DFT results

laitakarite (Bi4Se3) [R-3m], -1.2% uniaxial strain along [0001] / PET-OMat-S+D3(BJ) (machine-learned potential) / V/N 29.8 Å³ per atom [experiment: unstrained Bi4Se3 (R-3m): volume = 30.08 Å³/atom (diffraction)]
Ag2CuRu2 [I4/mmm] / SevenNet-0 (machine-learned potential) / lowest zone-centre optic mode frequency (negative when imaginary) 33.17 cm-1
Bi1 In2 O8 Sb1 [#71] / GGA-PBEsol / V/N 12.9 Å³ per atom
Ca1 O6 Se1 Sn1 [#149] / TASK / harmonic average of the effective mass of holes over crystal directions 4.059 m_e